When chalcopyrite copper gallium selenide [I-42d, no. 122] is calculated with DFT (PBEsol), the cell volume per atom is 21.5 Å^3/atom. As measured, it has a volume of 21.76 Å³/atom (293 K, diffraction).
When InGaPAs [Pmn2_1, no. 31] (+2% biaxial strain in the (001) plane, other dimensions held) is calculated with DFT (PBE), the strain energy Es is 7.710 meV/atom and the average in-plane stress (tensile positive) is 2.358 GPa.
When ordered Sc0.875Al0.125N [C2/m, no. 12] is calculated with DFT (PBEsol), the cell parameter a is 13.66 Å, the b is 3.127 Å, the c-axis lattice parameter is 10.36 Å, the density is 4.353 g/cc, the mean nearest-neighbour (NN) spacing is 2.188 Å and the conventional unit cell angle β is 128.5 °.
We ran r²SCAN+D3(BJ) on ordered In0.5Ga0.5S [R3m, no. 160] and found that its cell volume per atom is 23.7 Å^3/atom.
We ran DFT (PBEsol) on InAl2BN4 [Cm, no. 8] and found that its formation energy from the elements is -0.74 eV per atom.
We ran r2SCAN meta-GGA on CsCl-type ZrCu and found that its bulk elastic modulus is 125 GPa. As measured, ZrCu (amorphous) has a bulk modulus of 101.2 GPa (metallic glass).
When K2Hg3Ge2S8 [C2, no. 5] is calculated with PBE0@PBE, the calculated E_gap is 3.14 eV. In the lab, it shows a band gap of 2.7 eV.
We ran rev-vdW-DF2 on SbAlO3 [P4mm, no. 99] (on the lattice of SbFeO3) and found that its harmonic average of the effective mass of holes over crystal directions is 0.576 mₑ.
When Na2NiGeO4 [P-3m1, no. 164] is calculated with PET-OMat-S (machine-learned potential) (remark: without LO-TO splitting), the highest Γ-point phonon frequency is 534 cm⁻¹.
When Ba2CoZnS4 [P4/mmm] is calculated with r2SCAN meta-GGA (remark: doubtful: it includes the strain energy of another functional's geometry), the formation energy from the elements is -1.34 eV per atom.
When GaAl2As3 [P3m1, no. 156] (+1.5% biaxial strain in the (0001) plane) is calculated with r2SCAN meta-GGA, the strain energy Es is 5.366 meV/atom and the average in-plane stress (tensile positive) is 2.448 GPa.
When rhombohedral BiAlO3 [R3c] is calculated with WC, the cell volume per atom is 11.0 Å^3/atom.
When BaSrTi2O6 (BST50) [Cm, no. 8] (-1.6% biaxial strain in the (010) plane) is calculated with MACE-MPA-0 (machine-learned potential), the strain energy Es is 5.624 meV/atom and the average in-plane stress (tensile positive) is -4.545 GPa.
When Ge [P43212] (+1.5% uniaxial strain along [110]) is calculated with HSE06 hybrid DFT (remark: doubtful: the step to a band edge, which was taken from another method's bands, may not hold here), the calculated direct band gap is 0.621 eV.
We ran HSE06 hybrid DFT on Ge5SiN8 [Pm] (-3.6% biaxial strain in the (001) plane) and found that its calculated direct band gap is 4.222 eV.
We ran PET-MAD-S 1.6 (machine-learned potential) on ordered Si0.5Ge0.5 [R-3m, no. 166] (+0.5% biaxial strain in the (0001) plane) (remark: without LO-TO splitting) and found that its highest Γ-point phonon frequency is 466 cm⁻¹. As measured, Si0.5Ge0.5 (diamond-type random alloy, Fd-3m) has a highest zone-centre phonon of 490 cm⁻¹ (film, 300 K, Raman scattering).
We ran PBE+D3(BJ) on Nb2Re2Se7Te [Pm, no. 6] (-1.5% biaxial strain in the (001) plane) and found that its cell parameter a is 5.889 Å, its b is 3.244 Å, its c-axis lattice parameter is 12.70 Å, its density is 8.479 g/cc, its mean nearest-neighbour (NN) spacing is 2.554 Å and its smallest first-neighbour distance of selenium is 2.474 Å.
When NaZnP [P4/nmm, no. 129] (+3% uniaxial strain along [001], other dimensions held) is calculated with PBE+D3, the strain energy Es is 3.400 meV/atom and the axial stress under uniaxial loading (tensile positive) is 2.255 GPa.
We ran vdW-DF-cx on a sheet of TaRe2S5Se (remark: doubtful) and found that its electron work function is 4.71 eV.
When Bi2ScAlO6 [P4/mmm, no. 123] (at 6 GPa) is calculated with DFT (PBEsol) (remark: doubtful), the harmonic average of the effective mass of holes over crystal directions is 1.481 mₑ.
When MoSiC2 [P3m1, no. 156] is calculated with PW91, the mean density of states in a window of roughly ±0.4 eV centred on EF is 0.427 states/eV per atom.
We ran r2SCAN meta-GGA on EuIn2Si2 [P4mm] (+2.4% uniaxial strain along [001]) and found that its largest atomic spin magnetic moment is 6.536 μB.
When HfSi2O6 [C222] is calculated with AM05, the me* is 0.58 mₑ.
We ran DFT-LDA on RuO4 (ruthenium(VIII) oxide) [C2/c, no. 15] (+0.75% biaxial strain in the (100) plane) and found that its strain energy Es is 0.225 meV/atom and its average in-plane stress (tensile positive) is 0.386 GPa.
When Mo4SSe3Te4 [Pm, no. 6] is calculated with rev-vdW-DF2, the formation energy from the elements is -0.46 eV per atom.
We ran r2SCAN meta-GGA on SnHfSiO6 [P222_1, no. 17] (P2221 order with 100% unlike pairs) and found that its calculated E_gap is 3.86 eV.
When Sr3HfMn2O9 [P4mm, no. 99] (-0.75% biaxial strain in the (001) plane) is calculated with r2SCAN meta-GGA, the mean density of states in a window of roughly ±0.4 eV centred on EF is 0.276 states/eV per atom, the largest atomic spin magnetic moment is 2.766 μB, the strain energy Es is 1.681 meV/atom and the average in-plane stress (tensile positive) is -2.652 GPa.
We ran DFT (PBEsol) on Cs2NaBr3 [P-3m1, no. 164] (remark: doubtful) and found that its harmonic average of the effective mass of holes over crystal directions is 1.299 mₑ.
When Cs2SeBr6 (cesium hexabromoselenate) [Fm-3m, no. 225] (+2.4% uniaxial strain along [111], other dimensions held) is calculated with DFT (PBEsol), the strain energy Es is 1.100 meV/atom and the axial stress under uniaxial loading (tensile positive) is 0.468 GPa.
When CuCdInO3 [P3m1, no. 156] (at 20 GPa) is calculated with DFT (PBEsol), the mean density of states in a window of roughly ±0.2 eV centred on EF is 0.262 states/eV per atom.
When Co2P (dicobalt phosphide) [Pnma, no. 62] is calculated with DFT (PBEsol), the largest Co–ligand distance in the first coordination shell is 2.899 Å.
When Co3Ag [P-6m2, no. 187] is calculated with DFT (PBEsol), the c-axis Drude plasma frequency is 4.982 eV, the orientation-averaged ρλ product is 7.945 10⁻¹⁶ Ω m², the ρλ perpendicular to the c-axis is 6.926 10⁻¹⁶ Ω m² and the ρλ along the c-axis is 11.26 10⁻¹⁶ Ω m².